P4Pt3 in No. 9 by r2SCAN+rVV10 => density ρ 10.76 g cm⁻³, formation energy ΔE_cp relative to the most competing phases 50 meV atom⁻¹, cohesive energy 5.31 eV atom⁻¹, Fermi-level density of states 0.10 per eV per atom
α-quartz GeO2 in No. 154 by DFT (r2SCAN) => volume per atom 13.6 A^3/atom; vs experiment: volume 13.53 Å³/atom (diffraction)
anti-PbO-type CoSe by r2SCAN+rVV10 => computed energy band gap 0.00 eV
BiO5ScSn in No. 33 by r2SCAN+rVV10 => magnetic moment per atom 0.00 Bohr magnetons per atom